First-principles data

RbFe2As2 [#139] by r2SCAN => calculated least direct gap 0.35 eV
barium carbide (BaC2) [#166], spin-restricted by HSE06 => calculated least direct gap 4.62 eV, density 3.76 g/cm³; vs experiment: BaC2 (tetragonal, I4/mmm): density 3.895 g/cm³ (X-ray)
Cs3Sb7 [#146] by HSEsol => calculated least direct gap 1.27 eV, density 4.17 g/cm³, energy above competing phases 87 meV/atom
CaC2O5 [R-3c] by HSE06 => calculated least direct gap 7.60 eV
Ba3CdHf4O12 [#38] by HSE06 => calculated least direct gap 4.56 eV, density 8.45 g/cm³
Yb2AlTaO6 [#225] by HSE06 => calculated least direct gap 2.35 eV
Ba2PdH4 [#62] by r2SCANh => calculated least direct gap 2.50 eV, density 5.42 g/cm³, energy above competing phases -23 meV/atom
LiCrSe2 [R-3m] by PBE => calculated least direct gap 1.09 eV
TlCaAgTe2 [#119] by HSE06 => calculated least direct gap 2.18 eV
Na2Ti2As2O [I4/mmm] by HSE06 => calculated least direct gap 0.62 eV
NaSbTe2 [#166] by HSE06+D3 => calculated least direct gap 1.45 eV, density 5.70 g/cm³, energy above competing phases -27 meV/atom; vs experiment: NaSbTe2 (alloy, Fm-3m): band gap 0.47 eV; NaSbTe2 (cubic, Fm-3m): density 5.24 g/cm³ (X-ray density, metastable, quenched)
Mg2NbN3 [P-1] by r2SCAN => calculated least direct gap 1.72 eV
rubidium niobate (RbNbO3) [#99] by r2SCAN => calculated least direct gap 3.11 eV
MoSe2 [P63/mmc] by HSE06+D3 => calculated least direct gap 2.01 eV, density 7.47 g/cm³; vs experiment: smallest direct gap 1.57 eV (300 K, A exciton transition energy, exciton binding not added), density 6.9 g/cm³
Cs2CdI2Br2 [#40] by HSE06 => calculated least direct gap 4.36 eV
Li2NiH6 [#225] by r2SCAN => calculated least direct gap 3.51 eV